Simulation summary

formula  symmetry  system  functional  remark  cell volume per atom [A^3/atom]  experiment
Na2LiSb  F-43m, No. 216  -  DFT (PBEsol)  -  23  -
InAl3N2As2  P3m1, No. 156  at 5 GPa  DFT (PBEsol)  -  17  -
RbAu3Si  R3m, No. 160  +0.5% isotropic strain within the (11-20) plane  HISS  -  24  -
corundum V2O3  R-3c  -2% biaxial strain in the (11-20) plane  HSE06 hybrid DFT  doubtful: it relaxed to a cell whose proportions differ from the given one's by over 8%  10  unstrained V2O3 (R-3c): volume = 9.88 Å³/atom (diffraction)
WCu3Al4  Cmmm, No. 65  -  HSE06 hybrid DFT  -  14  -
CaAuAl  P4/nmm, No. 129  -  OFR2  -  22  -
CuAg3Si2Se6  P1, No. 1  at 1 GPa  DFT (PBEsol)  -  23  -
LaHfP2  R-3m, No. 166  -  MS2  -  22  -